First-principles data

| compound | space group | case | functional | remark | result | measured |
|---|---|---|---|---|---|---|
| Zr4Fe7Si | Pnnm | - | r2SCAN | - | K_0 142 GPa | - |
| ScGaO₃ | Pnma, No. 62 | - | r²SCAN+rVV10 | - | magnetic moment per atom 0.00 μ_B/atom | - |
| Y3Zr2InSn2 | Cmcm | (100) surface | r2SCAN | on the Y side of (100), next to Y and Zr | r2SCAN activation energy for CH₄ dissociation from the gas phase 0.33 eV; r2SCAN activation energy for dissociation of adsorbed CH₄ 0.57 eV; DFT-r2SCAN transition-state energy for bond cleavage in CH₄ 0.33 eV; energy of dissociatively adsorbed CH₄ with adjacent fragments, using the r²SCAN functional -0.88 eV | - |
| ThB₂O₅ | P3₁21, No. 152 | - | r2SCAN | - | volume per atom 9.9 Å3/atom | ThB2O5 (C2/c): volume 12.59 Å³/atom (diffraction) |